Simulation summary

formula & symmetry & system & theory & result & experimental value \\
\hline
trirutile lithium hexafluorogermanate & - & - & DFT (PBE) & enthalpy of formation -2.72 eV/atom & - \\
RuThP & P63/mmc, #194 & - & r²SCAN+rVV10 & volumetric mass density 10.34 g/cc; formation energy with respect to competing phases 47 meV atom⁻¹; cohesion energy 6.68 eV/atom; density of states at the Fermi energy 1.05 per eV per atom & - \\
SnMn2KO6 & Cmcm, #63 & - & DFT (PBE) & enthalpy of formation -1.66 eV/atom & - \\
ScTl3F6 & Fm-3m, #225 & - & r2SCAN meta-GGA & magnetization M 0.00 Bohr magnetons per atom & - \\
orthorhombic sodium manganese dioxide & - & - & r²SCAN+U+rVV10 & volumetric mass density 4.29 g/cc; formation energy with respect to competing phases -70 meV atom⁻¹ & density 4.2 g/cm³ (β) \\
EuSr3N2Cl2 & Cm, #8 & - & r²SCAN+U, with Eu²⁺ and U = 5 eV & r2SCAN+U band gap including 4f electrons 1.48 eV & - \\
AgCdUCl6 & P-1 & - & r²SCAN+rVV10 & computed Eg (direct) 0.64 eV & - \\
AlIr4Fe3 & P-3m1, #164 & double counting: fixed, kelvin: 600 & PBEsol+DMFT at 600 K with a fixed double counting, paramagnetic & band gap of the paramagnetic state from DMFT 0.0 eV; largest screened local moment along one axis from paramagnetic DMFT 2.7 Bohr magnetons; largest DMFT instantaneous local moment m_inst along the spin quantisation axis 2.89 Bohr magnetons & - \\
Pd2ScLi & Fm-3m, #225 & - & r2SCAN meta-GGA & enthalpy of formation -0.72 eV/atom & - \\
GeNb3S6 & P63/mcm, #193 & - & r2SCAN meta-GGA & atomic volume 19.8 Å^3/atom & volume 19.47 Å³/atom (diffraction) \\
ZnLu3N & Pm-3m, #221 & - & r2SCAN meta-GGA & atomic volume 19.6 Å^3/atom & - \\
ordered Cd0.5Zn0.5S & P-4m2, #115 & - & r²SCAN+rVV10 & first-step O2 uptake by mass 26.5 % & - \\
cubic Laves phase Co2Lu & - & - & r2SCAN meta-GGA & atomic volume 14.6 Å^3/atom & volume 15.06 Å³/atom (diffraction) \\
Pb2OF2 & Pnma, #62 & gap: HSE06, wavelength: 589, thickness: 500 & PBE with spin-orbit coupling, by independent particles and with the shift to HSE06's gap, at long wavelengths & static refractive index (independent-particle approximation with spin-orbit coupling) 2.12; long-wavelength birefringence in the independent-particle approximation with spin-orbit coupling 0.093 & - \\
CdHg2O2 & C2/m, #12 & - & r²SCAN+rVV10 & enthalpy of formation -0.70 eV/atom & - \\
HfFe3Ir8 & P-62m & - & r2SCAN meta-GGA & volumetric mass density 18.26 g/cc; formation energy with respect to competing phases 172 meV atom⁻¹; cohesion energy 6.66 eV/atom; density of states at the Fermi energy 0.94 per eV per atom & - \\